Computed values

Hf3SnO8 in P-43m was studied in DFT-r2SCAN, where its min. optical phonon freq. at Γ (imag. as negative) equals 111.9 cm⁻¹.
Within HSE06+D3(BJ), triclinic Bi₃SbS₄Br₄ in P1 is found to have a reciprocal of the direction-averaged inverse hole effective mass of 0.872 m0, a G_VRH of 16.29 GPa, an E_VRH of 40.73 GPa, a frequency of the highest optical mode at Γ in the computed cell of 333.4 cm⁻¹, a mixing energy relative to SbSBr and BiSBr in the C2/m structure of -4.618 meV per atom and a Poisson's ratio from the Hill-averaged bulk and shear moduli of 0.250.
Within PET-OMat-S (machine-learned potential), hexagonal zirconium nickel arsenide (ZrNiAs) in P6₃/mmc is found to have a K0 of 152 GPa.
monoclinic Ag₂CdSiSe₃Te in Cm was studied in SOGGA (remark: doubtful: the gap is so narrow that the bands may be inverted), where its reciprocal of the direction-averaged inverse hole effective mass equals 0.148 m0.
Within DFT-r2SCAN, trigonal lithium strontium zinc fluoride (LiSrZnF₆) in P312 ((0001) plane strained biaxially by -0.75%) is found to have an average volume per atom of 13.2 Å3/atom.
Experiment gives PtNi3 (Pm-3m) a saturation moment per atom of 0.415 μB (Cu3Au type, 0 K, ordered state). Within r2SCAN+SOC, L12 PtNi₃ is found to have a net magnetic moment μ of 0.69 μB/atom.
Within DFT-PBEsol, orthorhombic Ir-Cu-Mg-Zn compound Ir₆Cu₃MgZn₂ in Cmm2 (remark: doubtful: it relaxed to a cell whose proportions differ from the given one's by over 8%) is found to have a vL (polycrystal) of 4.645 km s⁻¹, a vt (polycrystal) of 2.532 km s⁻¹ and an elastic-constant Debye temperature TD of 352.6 K.
Within DFT-r2SCAN, tetragonal barium lutetium sulfide (Ba₃Lu₂S₆) in I4/mmm is found to have a calculated direct gap Eg,dir of 1.842 eV.
Within PET-OMat-S (machine-learned potential), orthorhombic TaMoAsP in Imm2 is found to have a ΔEf of -0.55 eV per atom.
tetragonal In₄AsPBi₂ in I4̄ ((001) plane strained biaxially by -0.75%) was studied in DFT-r2SCAN, where its out-of-plane strain ε⊥ for the (001) orientation equals 0.836 %.
Within r2SCAN+D3(BJ), WVS3Se in P3m1 (+1.5% biaxial strain in the (0001) plane, other dimensions held) (remark: without LO-TO splitting) is found to have a highest-frequency Γ mode without LO–TO splitting of 427 cm⁻¹.
cubic Mg-Zr-Ir-Tl compound MgZrIrTl in F4̄3m was studied in DFT-PBEsol, where its effective mass of electrons equals 1.07 m0.
Within DFT-HSE06, monoclinic Zn₃PCl₃ in Pm is found to have an average volume per atom of 25.0 Å3/atom.
Within DFT-PBEsol, cubic V-Mn-Fe compound V₂MnFe in Fm3̄m (remark: without LO-TO splitting) is found to have a highest-frequency Γ mode without LO–TO splitting of 280 cm⁻¹.
Experimentally, Bi2S3 (Pnma) has a formation enthalpy of -143.1 kJ/mol, or -0.2966 eV/atom (298 K, tabulated standard enthalpy of formation). bismuthinite (bismuth sulfide) was studied in vdW-DF2, where its ΔEf equals -0.48 eV per atom.
HfPdGeSi in Pmn21 was studied in DFT-HSE06, where its min. optical phonon freq. at Γ (imag. as negative) equals 69.17 cm⁻¹.
tetragonal Ba-Pt-Pb compound BaPtPb₃ in I4mm was studied in DFT-PBEsol, where its ΔEf equals -0.47 eV per atom.
orthorhombic V-Cr compound V₃Cr in Immm was studied in HISS (remark: doubtful: it relaxed to a cell whose proportions differ from the given one's by over 8%), where its calculated energy gap equals 0.00 eV.
Within DFT-r2SCAN, rhombohedral silver magnesium tin chloride (Ag₂MgSnCl₆) in R3 is found to have an average volume per atom of 24.6 Å3/atom.
As measured, unstrained GaAs (F-43m) has a highest zone-centre phonon of 268.2 cm⁻¹ (far-infrared ellipsometry). SC16 gallium arsenide in Pa3̄ (under uniaxial strain of +3% in the [001] direction, other dimensions fixed) was studied in SevenNet-l3i5 (machine-learned potential) (remark: without LO-TO splitting), where its highest-frequency Γ mode without LO–TO splitting equals 208 cm⁻¹.
Within r2SCAN+rVV10, tetragonal Ta-Ti-Al compound TaTi₄Al₅ in P4/mmm (remark: doubtful: it includes the strain energy of another functional's geometry) is found to have a ΔEf of -0.42 eV per atom.
Within r2SCAN+D3(BJ)-ATM, monoclinic Li₃H₃I₂ClBr₃ in Cm ((001) plane strained biaxially by +1%) is found to have a calculated energy gap of 4.43 eV.
orthorhombic zirconium germanate in Cmmm ((010) plane strained biaxially by +1.6%) was studied in rigid-ion Morse (force field), where its strain-induced change in total energy equals 12.54 meV per atom and its half-trace of the in-plane stress tensor (compression negative) equals 10.93 GPa.
tetragonal W-Mn-Ir-Rh compound WMnIrRh in I4̄m2 was studied in PET-OMat-S (machine-learned potential) (remark: not the ground state), where its elastic stiffness constant C44 equals 168.8 GPa, its Poisson's ratio from the Hill-averaged bulk and shear moduli equals 0.216, its vL (polycrystal) equals 4.810 km s⁻¹, its vt (polycrystal) equals 2.896 km s⁻¹ and its elastic-constant Debye temperature TD equals 393.9 K.
rhombohedral sodium iridium fluoride (NaIrF₆) in R3̄ was studied in DFT-PBEsol (remark: doubtful: it relaxed to a cell whose proportions differ from the given one's by over 8%), where its D(E) averaged from about 0.2 eV below to about 0.2 eV above EF equals 0.959 states/eV per atom, its near-EF spin polarization equals -100 %, its G_VRH equals 5.44 GPa, its E_VRH equals 11.64 GPa, its elastic stiffness constant C11 equals 10.43 GPa and its elastic stiffness constant C12 equals -3.22 GPa.
tetragonal Ta-Zn-Ga-Mg compound TaZnGaMg in I4̄m2 was studied in rMS-RPBEl, where its D(E) averaged from about 0.2 eV below to about 0.2 eV above EF equals 0.768 states/eV per atom and its average band velocity magnitude at EF equals 3.339 10⁵ m/s.
monoclinic AgInGa₄Te₂S₂Se₄ in P2 was studied in DFT-PBEsol, where its ΔEf equals -0.45 eV per atom.
WC-type hafnium monosulfide ((112̄0) plane strained biaxially by -1.2%) was studied in DFT-PBEsol, where its average volume per atom equals 16.4 Å3/atom.
trigonal Ti₃S₅Se in P3m1 was studied in rVV10, where its elastic stiffness constant C33 equals 46.28 GPa, its elastic stiffness constant C44 equals 6.04 GPa and its Poisson's ratio from the Hill-averaged bulk and shear moduli equals 0.307.
Within DFT-HSE06, tetragonal Hf-Ta-In compound HfTaIn₄ in P4/mmm ((001) plane strained biaxially by -1%) is found to have a calculated energy gap of 0.00 eV.
Within DFT-PBEsol, cubic magnesium indium gallium selenide (MgInGa₄Se₈) in F4̄3m is found to have a min. optical phonon freq. at Γ (imag. as negative) of 44.60 cm⁻¹.
tetragonal Ga₅NAs₄ in I4̄m2 was studied in DFT-PBEsol, where its G_VRH equals 45.67 GPa, its E_VRH equals 115.3 GPa, its elastic stiffness constant C11 equals 150.4 GPa, its elastic stiffness constant C12 equals 37.99 GPa, its elastic stiffness constant C13 equals 58.12 GPa and its elastic stiffness constant C33 equals 117.4 GPa.